Computed values

r2SCAN+rVV10 predicts that TlBi2O4Cl [No. 123] has a cell volume per atom of 16.5 Å^3/atom.
HSE06 gives Cs3Re3S4I4 [No. 225] a computed minimum vertical gap between the valence and conduction bands of 3.31 eV.
PBEsol predicts that RaPdP [No. 14] has a computed E_gap of 0.07 eV.
r2SCAN predicts that CsNb2Se4 [Pmm2] has a net magnetization of 0.00 μ_B/atom.
r2SCAN gives ScNiSi [No. 62] a net magnetization of 0.00 μ_B/atom.
PBE gives Cs2Ni3Se4 [No. 69] a net magnetization of 0.00 μ_B/atom.
r2SCAN predicts that ThRu3C [No. 221] has a formation energy from the elements of -0.30 eV per atom.
PBE gives Sb2S3 (antimony(III) sulfide) [No. 164] a cell volume per atom of 27.7 Å^3/atom. Measurements on Sb2S3 (Pnma) find a volume of 24.25 Å³/atom (diffraction).
r2SCAN gives CoGa3 [No. 63] a ρ of 7.82 g cm⁻³, an energy above the convex hull of competing phases of 78 meV per atom, a cohesive energy per atom of 3.42 eV per atom and an electronic DOS g(E_F) of 0.24 per eV per atom.
PBE gives L12 TiNi3 a ρ of 7.90 g cm⁻³, an energy above the convex hull of competing phases of 16 meV per atom, a cohesive energy per atom of 5.36 eV per atom and an electronic DOS g(E_F) of 0.24 per eV per atom.
r2SCAN predicts that Rh3In7 [No. 229] has a cell volume per atom of 20.9 Å^3/atom.
PBEsol gives VRe2Si2 [No. 139] a net magnetization of 0.00 μ_B/atom.
r2SCAN predicts that hexagonal tungsten monocarbide [No. 187] has a cell volume per atom of 10.4 Å^3/atom. When WC (P-6m2) is measured, the volume is 10.38 Å³/atom (diffraction).
r2SCAN+rVV10 gives AuScSe2 [No. 194] a formation energy from the elements of -1.15 eV per atom.
PBE gives the (20-21) surface of AcSi2 [P6/mmm] a WF of 3.59 eV.
r2SCAN gives Y4Ge3SiO14 [No. 166] a hydrogenic donor binding energy of 23.73 meV, a donor Bohr radius of 17.9 Å and an effective static dielectric constant seen by a point charge of 16.8.
r2SCAN gives a (001)-oriented surface of Pt5ZnP [No. 123] a γ_surf of 1.43 J m-2.
r2SCAN gives a (100)-oriented surface of Hf3P2 [No. 62] a γ_surf of 1.83 J m-2.
PBE predicts that Cr3B4 [No. 71] has a computed E_gap of 0.00 eV. Experimentally, it has a band gap of 0 eV (metallic, no gap).
PBEsol gives Si: the Si(001) surface with 2 F and 1 O added, structure 8dd124 an E − E_initial of -1.48 eV.
r2SCAN predicts that Ag2PtO2 [P-3m1] has a formation energy from the elements of -0.23 eV per atom.
r2SCAN predicts that CaZrNi4 [No. 216] has a formation energy from the elements of -0.22 eV per atom.
ΔSCF with PBEsol predicts that garnet phosphor {Ca9Y3}[Al3Mg3Sc2](Si12)O48 activated with cerium has an energy of the emitted photon of 2.303 eV.
vdW-DF3-opt2 gives Ac2AsBr2 [No. 164] an area-normalized exfoliation energy of 13.2 meV/Å².